Calculated properties

## ordered Si0.5Ge0.5 (space group P3m1, trigonal), +3.6% biaxial strain in the (0001) plane
LDA results
remark: without LO-TO splitting
top zone-centre optical mode: 446 cm⁻¹
measured: Si0.5Ge0.5 (diamond-type random alloy, Fd-3m): highest zone-centre phonon = 490 cm⁻¹ (film, 300 K, Raman scattering)

## TiMnFe4 (space group P-6m2)
PBE results
remark: doubtful
V/N: 12.4 Å³/atom

## hexagonal diamond Si (space group P63/mmc), +3% biaxial strain in the (0001) plane
MACE-MPA-0 (machine-learned potential) results
lowest ω_opt(Γ) (< 0 if imaginary): 150.1 cm⁻¹

## GeMoSi (space group Cmmm, orthorhombic), +1.2% uniaxial strain along [001]
revPBE results
computed E_gap: 0.00 eV

## ordered Cd0.5Zn0.5Ga2O4 (space group F-43m, cubic)
PBEsol results
G_Hill: 64.48 GPa
Hill-averaged Young's modulus: 172.6 GPa
elastic stiffness constant C11: 229.7 GPa
elastic stiffness constant C12: 152.2 GPa
elastic stiffness constant C44: 90.66 GPa

## Ir5Ni3Ge4 (space group Pmm2), at 6 GPa
PBEsol results
unit cell dimension a: 3.958 angstrom
length of lattice vector b: 5.272 angstrom
cell length c: 7.543 angstrom
crystal density: 15.06 g/cm³
average distance from each atom to its closest neighbor: 2.432 angstrom
minimum first-shell distance around Ni: 2.297 angstrom

## CoCuAl2 (space group P4/mmm), at 2 GPa
EAM (force field) results
remark: without LO-TO splitting
top zone-centre optical mode: 288 cm⁻¹

## BeSeO4 (space group I-4)
PBEsol results
G_Hill: 25.75 GPa
Hill-averaged Young's modulus: 59.97 GPa
elastic stiffness constant C11: 68.30 GPa
elastic stiffness constant C12: -11.45 GPa
elastic stiffness constant C13: 25.37 GPa

## GeSi3C3Sn (space group Pm)
CHGNet 0.3.0 (machine-learned potential) results
V/N: 14.1 Å³/atom

## W2MoO9 (space group P-3m1)
CHGNet 0.3.0 (machine-learned potential) results
V/N: 14.4 Å³/atom

## ordered Cs0.5Rb0.5I (space group P-3m1, trigonal), on the lattice of CsRbBr2
B3PW91 results
computed smallest direct gap: 5.807 eV

## CdMg2O6W (space group Imm2, orthorhombic)
r²SCAN results
E_f: -2.17 eV atom⁻¹

## GaAlPSb (space group I212121), +1.8% shear strain between [100] and [001]
PBEsol results
hole effective mass mh* harmonically averaged over directions: 0.143 m₀

## AsCNaTi2 (space group P4mm, tetragonal), -1.2% uniaxial strain along [100]
PBEsol results
cell length c: 5.867 angstrom
crystal density: 3.599 g/cm³
average distance from each atom to its closest neighbor: 2.249 angstrom
minimum first-shell distance around C: 2.063 angstrom
maximum distance from C to its first-shell neighbors: 2.086 angstrom
average strain perpendicular to the loading direction: 0.451 %

## ordered In0.375Al0.625Sb (space group Cm, monoclinic)
PBEsol results
crystal density: 4.857 g/cm³
average distance from each atom to its closest neighbor: 2.689 angstrom
unit cell dimension a: 29.13 angstrom
length of lattice vector b: 4.450 angstrom
cell length c: 7.694 angstrom
∠(a, c) of the conventional cell: 95.03 °

## wolframite-type scandium orthoniobate (space group P2/c, monoclinic)
rSCAN results
computed E_gap: 3.78 eV
measured: band gap = 4.8 eV (monoclinic wolframite-type, powder, UV-vis diffuse reflectance)